PBE+D3(BJ) gives β-GaSe (P63/mmc) a volume per atom of 24.7 A^3/atom. Experimentally, it has a volume of 24.24 Å³/atom (diffraction). PBE gives Zn₂SiO₄ (I4/mmm) a lowest q = 0 optical phonon frequency ν_opt (minus sign if imaginary) of -177.1 cm⁻¹ and a ⟨ε∞⟩ of 4.651.